| Formula | Space group | System | Functional | Remark | Result | experimental value |
|---|---|---|---|---|---|---|
| cadmium chromium sulfide thiospinel | - | - | DFT-r2SCAN | - | lattice parameter a 10.28 Å | a = 10.19 Å (spinel) |
| hexagonal NbWS4 | No. 187 | Sb on the W site, 1/4 substitution | PBE+D3(BJ) | - | lattice parameter a 3.306 Å; lattice parameter c 11.87 Å; avg. dopant–NN distance (6 neighbors) 2.571 Å; ΔV/V (per-atom volumes) 4.160 % | - |
| o-zirconium ruthenium phosphide | - | - | DFT-PBEsol | - | lattice parameter a 6.401 Å; cell length b 3.853 Å; lattice parameter c 7.281 Å; volumetric mass density 8.258 g cm⁻³; mean nearest-neighbour distance 2.502 Å; minimum distance between any two atoms 2.386 Å | a = 6.417, b = 3.862, c = 7.322 Å (on the paper's own axes) |
| rhombohedral Li6SbBi | No. 166 | Ge on the Bi site, -0.5% equibiaxial strain in (0001) ∥ cubic {111}, replacing 1 in every 4 | DFT-PBEsol | - | lattice parameter a 4.621 Å; lattice parameter c 22.71 Å; avg. dopant–NN distance (8 neighbors) 2.729 Å; ΔV/V (per-atom volumes) -0.557 % | - |
| monoclinic GeSi2N4 | No. 11 | O on the N site (site 1 of 4), 1/16 substitution | DFT-PBEsol | - | lattice parameter a 7.801 Å; cell length b 2.963 Å; lattice parameter c 7.946 Å; avg. dopant–NN distance (3 neighbors) 1.888 Å; ΔV/V (per-atom volumes) 1.711 % | - |
| YSc2AlN4 | P2/m | Zr substituting for Y, 1 in 4 | DFT-PBEsol | - | lattice parameter a 5.477 Å; cell length b 3.164 Å; lattice parameter c 5.507 Å; avg. dopant–NN distance (6 neighbors) 2.213 Å; ΔV/V (per-atom volumes) -1.671 % | - |
| Fe6GaBi | P-6m2 | Cu substituting for Fe (site 1 of 2), 1 in 18 | DFT-PBEsol | - | lattice parameter a 5.327 Å; lattice parameter c 4.229 Å; avg. dopant–NN distance (12 neighbors) 2.644 Å; ΔV/V (per-atom volumes) 0.463 % | - |
| In2Sb2S3Te3 | Cm | - | PBE+D3(BJ) | - | lattice parameter a 19.04 Å; cell length b 4.034 Å; lattice parameter c 7.087 Å; volumetric mass density 5.845 g cm⁻³; mean nearest-neighbour distance 2.716 Å; lattice angle β of the conventional cell 96.30 degrees | - |
| monoclinic Cd2ZnTe3 | No. 9 | - | DFT-PBEsol | - | lattice parameter a 7.764 Å; cell length b 13.48 Å; lattice parameter c 7.751 Å; volumetric mass density 5.837 g cm⁻³; mean nearest-neighbour distance 2.689 Å; lattice angle β of the conventional cell 109.3 degrees | - |
| Zr2NbMoC4 | C2/m | - | DFT-PBE | - | lattice parameter a 10.73 Å; cell length b 3.212 Å; lattice parameter c 5.565 Å; volumetric mass density 7.373 g cm⁻³; mean nearest-neighbour distance 2.252 Å; lattice angle β of the conventional cell 99.90 degrees | - |
| TeSe | C2 | - | DFT-PBEsol | - | lattice parameter a 13.28 Å; cell length b 4.159 Å; lattice parameter c 7.236 Å; volumetric mass density 6.139 g cm⁻³; mean nearest-neighbour distance 2.669 Å; lattice angle β of the conventional cell 123.0 degrees | - |
| cubic tantalum hemicarbide | No. 227 | - | DFT-PBE | - | lattice parameter a 8.763 Å; volumetric mass density 14.76 g cm⁻³; mean nearest-neighbour distance 2.186 Å; minimum distance between any two atoms 2.186 Å | Ta2C (hexagonal): density 15 g/cm³ (theoretical) |
| α-cesium lead chloride | - | - | DFT-PBEsol | - | lattice parameter a 5.616 Å; volumetric mass density 4.185 g cm⁻³; mean nearest-neighbour distance 3.041 Å; average distance d_avg from Pb to the 6 nearest atoms 2.808 Å | a = 5.605 Å (perovskite, high-temperature form, above 47 C), density 4.168 g/cm³ (cubic perovskite, 323 K, X-ray density) |
| InGaAsSb | R3m | - | DFT-PBE | - | lattice parameter a 4.379 Å; lattice parameter c 21.45 Å; volumetric mass density 5.331 g cm⁻³; mean nearest-neighbour distance 2.591 Å; minimum distance between any two atoms 2.500 Å | - |
| Na2WO4 | Fd-3m | Nb substituting for W, 1 in 4 | DFT-PBE | - | lattice parameter a 9.272 Å; avg. dopant–NN distance (4 neighbors) 1.865 Å; ΔV/V (per-atom volumes) 0.753 % | - |
| TaNbW2S8 | - | free-standing 2D crystal | DFT-PBE | - | lattice parameter a 6.552 Å; cell length b 11.37 Å; height difference Δz between the highest and lowest atoms 3.135 Å | - |
| HfZrN2 | R-3m | - | DFT-r2SCAN | - | lattice parameter a 3.209 Å; lattice parameter c 15.88 Å | - |
| MnP-type palladium monogermanide | No. 62 | - | DFT-PBE | - | lattice parameter a 5.849 Å; cell length b 3.583 Å; lattice parameter c 6.339 Å; volumetric mass density 8.954 g cm⁻³; mean nearest-neighbour distance 2.523 Å; minimum distance between any two atoms 2.523 Å | a = 5.8, b = 3.5 Å (powder, X-ray diffraction, on the paper's own axes) |
| orthorhombic chromium monoboride | - | - | DFT-PBEsol | - | lattice parameter a 2.898 Å; cell length b 7.778 Å; lattice parameter c 2.896 Å; volumetric mass density 6.391 g cm⁻³; mean nearest-neighbour distance 1.955 Å; minimum distance between any two atoms 1.767 Å | a = 2.972, b = 7.865, c = 2.93 Å (powder, X-ray diffraction, on the paper's own axes), density 6.05 g/cm³ (orthorhombic (ξ), pycnometry) |
| trigonal WMoS2Se2 | No. 156 | - | PBE+D3(BJ) | - | lattice parameter a 3.213 Å; lattice parameter c 12.44 Å | - |
| monoclinic HfTi7Si8 | No. 6 | - | DFT-r2SCAN | - | lattice parameter a 8.241 Å; cell length b 3.653 Å; lattice parameter c 8.278 Å; lattice angle β of the conventional cell 105.1 degrees | - |
| GdCo5 | P6/mmm | - | DFT-PBEsol | not the ground state | lattice parameter a 4.842 Å; lattice parameter c 3.910 Å | a = 4.963, c = 3.973 Å (diffraction) |
| tetragonal TiNbO4 | No. 119 | Hf on the Ti site, 1/5 substitution | DFT-PBEsol | - | lattice parameter a 3.916 Å; lattice parameter c 9.713 Å; avg. dopant–NN distance (6 neighbors) 2.070 Å; ΔV/V (per-atom volumes) 2.359 % | - |
| cubic VGe3 | No. 223 | Hf on the vanadium site, 12.5% Hf-doped | DFT-PBEsol | - | lattice parameter a 5.047 Å; avg. dopant–NN distance (12 neighbors) 2.916 Å; ΔV/V (per-atom volumes) 1.957 % | - |
| 3R-niobium disulfide | - | - | PBE+D3(BJ) | - | lattice parameter a 3.299 Å; lattice parameter c 17.62 Å | a = 3.33, c = 17.891 Å (rhombohedral) |
| rhombohedral Ba3TiMoO8 | No. 160 | - | DFT-PBEsol | - | lattice parameter a 5.900 Å; lattice parameter c 21.33 Å; volumetric mass density 5.296 g cm⁻³; mean nearest-neighbour distance 1.974 Å | - |
| rhombohedral In2CS | No. 160 | Hg on the In site (3-fold site), 12.5% Hg-doped | DFT-PBEsol | - | lattice parameter a 3.788 Å; lattice parameter c 19.98 Å; avg. dopant–NN distance (3 neighbors) 2.247 Å; ΔV/V (per-atom volumes) 0.430 % | - |
| hcp silver | No. 194 | substitutional Si dopant, 1/36 substitution | DFT-r2SCAN | - | lattice parameter a 2.899 Å; lattice parameter c 4.737 Å; avg. dopant–NN distance (12 neighbors) 2.877 Å; ΔV/V (per-atom volumes) -0.738 % | - |
| orthorhombic tantalum pentoxide | No. 65 | F on the O site (site 1 of 3), 1/20 substitution | DFT-PBE | - | lattice parameter a 3.861 Å; cell length b 13.13 Å; lattice parameter c 3.911 Å; avg. dopant–NN distance (2 neighbors) 2.042 Å; ΔV/V (per-atom volumes) 0.408 % | - |
| rhombohedral CdHgTe2 | No. 160 | In on the Hg site, 1/7 substitution | DFT-PBE | - | lattice parameter a 4.713 Å; lattice parameter c 23.03 Å; avg. dopant–NN distance (4 neighbors) 2.889 Å; ΔV/V (per-atom volumes) 0.848 % | - |
| orthorhombic KMnFeAs2 | No. 67 | - | DFT-PBEsol | - | lattice parameter a 5.166 Å; cell length b 14.29 Å; lattice parameter c 5.178 Å; volumetric mass density 5.209 g cm⁻³; mean nearest-neighbour distance 2.540 Å; minimum distance between any two atoms 2.340 Å | - |
| rhombohedral potassium lutetium tetrafluoride | No. 166 | - | DFT-PBEsol | - | lattice parameter a 3.865 Å; lattice parameter c 20.69 Å | - |